First-principles data

compound  symmetry  method  V/N [Å³/atom]  experiment
orthorhombic CsYbI3  Pnma, No. 62  DFT-PBEsol  43.4  -
cubic TiFe2Zn20  Fd-3m, No. 227  SevenNet-0 (machine-learned potential)  14.5  -
monoclinic CdSnAt4  P21/m, No. 11  rVV10  41.7  -
cubic BaGa2O4  Fd-3m, No. 227  MACE-MPA-0 (machine-learned potential)  14.2  -
monoclinic YSc3Te8  C2, No. 5  PET-MAD-S 1.6 (machine-learned potential)  28.2  -
monoclinic MgBe2S3  Cc, No. 9  PET-OMat-S (machine-learned potential)  17.0  -
orthorhombic Ti5In6  Immm, No. 71  DFT (r2SCAN)  19.9  -
Cs2KInBr4  I4/mmm  hybrid DFT (HSE06)  44.0  -
monoclinic HfTiW2As4  Cm, No. 8  DFT (r2SCAN)  17.4  -
trigonal Pb2SnSTe2  P3m1, No. 156  r2SCAN+rVV10+SOC  30.5  -
Au8AgIn2  Immm  PET-MAD-S 1.6 (machine-learned potential)  19.2  -
orthorhombic ZrGe  Cmcm, No. 63  DFT (r2SCAN)  18.8  -
tetragonal Nb2TiMoC4  I-4m2, No. 119  PET-MAD-S 1.6 (machine-learned potential)  10.8  -
tetragonal Sc5Sb4Te  I4/mmm, No. 139  DFT-PBEsol  24.5  -
monoclinic Ba2ZnPAs  P21/m, No. 11  DFT-PBEsol  30.3  -
tetragonal HfTi3Ir2Al16  I4mm, No. 107  DFT-PBEsol  16.1  -
orthorhombic ZrPtGe  Pnma, No. 62  PET-OMat-S (machine-learned potential)  17.4  volume 16.91 Å³/atom (295 K, diffraction)
RbKAgP  P21/m  PET-OMAD-S+D3(BJ) (machine-learned potential)  26.6  -
orthorhombic MgCd2Cu  Fmmm, No. 69  DFT-PBEsol  17.5  -
orthorhombic ScTi3  Cmcm, No. 63  DFT-PBEsol  18.0  -
tetragonal Co8AlB3  P422, No. 89  DFT-PBEsol  9.1  -
orthorhombic K2CuSb  Cmcm, No. 63  hybrid DFT (HSE06)  33.0  -
triclinic ordered Ta0.5Nb0.5P2  P1, No. 1  HISS  15.6  -
GaAl3BAs5  Imm2  hybrid DFT (HSE06)  20.9  -